Computed values

tetragonal Al2 Ni1 Ti1 (P4/mmm) / MS-PBEl / volume 14.0 Å³/atom
orthorhombic Ag3 La4 Rh1 (Pmm2) / HSE06 hybrid DFT / volume 27.9 Å³/atom
orthorhombic Ir1 Ni1 Pd4 (Amm2) / DFT (PBEsol) / volume 13.9 Å³/atom
pyrite-type SiN<sub>2</sub>, under biaxial strain of -1.2% in the (001) plane / DFT (PBEsol) / volume 7.2 Å³/atom
Be2HgZnTeSe3 (Cm), +0.8% biaxial strain in the (001) plane / PET-MAD-S 1.6 (machine-learned potential) / volume 23.1 Å³/atom
rhombohedral Ba1 Cd1 O6 Sn2 (R32) / r2SCAN meta-GGA / volume 13.3 Å³/atom
cubic tetrabromosilane (SiBr<sub>4</sub>) (I-43m), under 1 GPa / PET-MAD-S 1.6+D3(BJ) (machine-learned potential) / volume 34.1 Å³/atom [experimental value: SiBr4 (P21/c) at ambient pressure: volume = 33.91 Å³/atom (147 K, diffraction)]
cubic Pd12 Ta1 (Im-3) / r²SCAN-L / volume 16.0 Å³/atom
rutile vanadium(IV) oxide (P4<sub>2</sub>/mnm), ε_[110] = -1.5%, uniaxial / DFT (PBEsol) / volume 9.5 Å³/atom [experimental value: unstrained VO2 (P42/mnm): volume = 9.77 Å³/atom (diffraction)]
monoclinic As1 Bi1 Nb1 Ta1 (Cm) / PET-MAD-S 1.6 (machine-learned potential) / volume 20.0 Å³/atom
orthorhombic Au2 Co1 Ta3 Zn6 (Cmmm) / PET-OMat-S (machine-learned potential) (remark: not the ground state) / volume 15.5 Å³/atom
orthorhombic Mo1 S8 W3 (Imm2), under 4 GPa / r²SCAN+rVV10 / volume 16.9 Å³/atom